Formula, Space group, Case, Theory, Remark, E_f [eV per atom], measured
In₄AlAsSb₄, "P4mm, #99", -, DFT-r2SCAN, doubtful: it includes the strain energy of another functional's geometry, 0.1, -
SrRuO3, I4/mcm, -, DFT-PBEsol, -, -1.9, -
BaCaSn₂O₆, "P4/mmm, #123", -, DFT-r2SCAN, doubtful: it includes the strain energy of another functional's geometry, -2.4, -
HfTi₂NbSi₄, "Pmmm, #47", -, DFT-r2SCAN, -, -0.5, -
Mn₂AlGa₂, "Cmmm, #65", -, DFT (LDA), doubtful: it includes the strain energy of another functional's geometry, 0.0, -
KTaO₃, "Amm2, #38", -, SevenNet-l3i5 (machine-learned potential), -, -2.7, "KTaO3 (perovskite, Pm-3m): formation enthalpy = -1408 kJ/mol (powder, calorimetry)"
ordered ReSe₀.₅S₁.₅, -, two-dimensional crystal, PET-OMat-S (machine-learned potential), -, -0.3, -
ordered Si₂.₅Ge₀.₅C₂, "R3m, #160", -, DFT-PBEsol, -, 0.0, -
Ag₃CdNiSe₄, "P4̄3m, #215", -, SCAN, doubtful: it includes the strain energy of another functional's geometry, -0.1, -
Sc₃HfV₆Si₆, "Amm2, #38", -, DFT-PBE, -, -0.6, -
TaTe₂, "Pnma, #62", -, r2SCAN+D3(BJ), -, -0.4, -
Gd₂Zn₆Si₃, "P6̄2m, #189", -, PBE+U, -, -0.4, -